r2SCAN predicts that hexagonal PdZnAs in P6̄2m, hexagonal has a magnetic moment of 0.00 μ_B/atom. r2SCAN predicts that orthorhombic sodium iron trifluoride (NaFeF₃) in Cmcm, orthorhombic has a magnetic moment of 0.00 μ_B/atom. PBE gives L-Mg₂NF a magnetic moment of 0.00 μ_B/atom. r2SCAN gives K4Mn5Fe3As8 in C222 a magnetic moment of 0.01 μ_B/atom. r²SCAN+rVV10 predicts that rhombohedral Cs₅AuAs₂ in R3̄m, rhombohedral has a magnetic moment of 0.00 μ_B/atom. r2SCAN predicts that ThCr2Si2-type BaNi₂As₂ has a magnetic moment of 0.00 μ_B/atom. r2SCAN predicts that YCo9Si4 in I4/mcm (remark: the magnetic order is undecided) has a magnetic moment of 0.72 μ_B/atom. Measurements on it find a net moment of 0.114 μB/atom (roughly, at 2 K, from an Arrott plot of magnetisation, on a polycrystal). r²SCAN+D4 gives orthorhombic dichlorine trioxide (Cl₂O₃) in P2₁2₁2₁, orthorhombic a magnetic moment of 0.00 μ_B/atom. r²SCAN+rVV10 gives K2CuO2 in Immm a magnetic moment of 0.00 μ_B/atom. r2SCAN gives orthorhombic Pd₂CuSn in Pmmn, orthorhombic a magnetic moment of 0.00 μ_B/atom. r2SCAN gives rhombohedral BaGa₂Sb₂O₇ in R32, rhombohedral a magnetic moment of 0.00 μ_B/atom. r²SCAN+U gives orthorhombic Li₃Co₂SbO₆ a magnetic moment of 0.00 μ_B/atom. r²SCAN+U gives monazite-type lanthanum chromate(V) (remark: the magnetic order is undecided) a magnetic moment of 0.17 μ_B/atom. r2SCAN predicts that monoclinic tantalum oxynitride (TaON) in P2₁/m, monoclinic has a magnetic moment of 0.00 μ_B/atom. r2SCAN predicts that monoclinic Fe₂SbO₆ in P2₁, monoclinic has a magnetic moment of 0.00 μ_B/atom. r²SCAN+rVV10 gives monoclinic CsInSb₂ in C2/m, monoclinic a magnetic moment of 0.00 μ_B/atom. r²SCAN+rVV10 predicts that tetragonal ThPS in P4/nmm, tetragonal has a magnetic moment of 0.00 μ_B/atom. PBE predicts that rhombohedral potassium chromite (KCrO₂) in R3̄m, rhombohedral has a magnetic moment of 0.00 μ_B/atom. r²SCAN+rVV10 predicts that rhombohedral barium hexafluorogermanate (BaGeF₆) in R3̄m, rhombohedral has a magnetic moment of 0.00 μ_B/atom. r2SCAN gives In2PaF7 in C2/c a magnetic moment of 0.00 μ_B/atom. r2SCAN predicts that tetragonal Cs₂NaLaAs₂ in P4₂/nmc, tetragonal has a magnetic moment of 0.00 μ_B/atom. r2SCAN predicts that TmN in Fm-3m (remark: 4f moments left out) has a magnetic moment of 0.00 μ_B/atom. r²SCAN+U predicts that NiCoAl2O6 in R3 has a magnetic moment of 0.00 μ_B/atom. r²SCAN+rVV10 predicts that tetragonal KSn₂Cl₅ in I4/mcm, tetragonal has a magnetic moment of 0.00 μ_B/atom.